- AgCu3O2 [R-3m]: PBEsol (remark: doubtful) static ε<sub>r</sub> 11
- hexagonal YAlO3 [P63/mmc], +3% biaxial strain in the (11-20) plane: PBE atomic volume 12 Å³ per atom; vs experiment: unstrained YAlO3 (P63/mmc): volume = 12.34 Å³/atom (diffraction)
- IrPtSi<sub>2</sub> [Pmn2<sub>1</sub>, #31]: r2SCAN N(E) within ~0.2 eV of E<sub>F</sub> 0.122 states/eV per atom
- M'-lutetium orthotantalate: PBEsol (remark: without LO-TO splitting) highest phonon wavenumber at q = 0 (without LO–TO splitting) 807 1/cm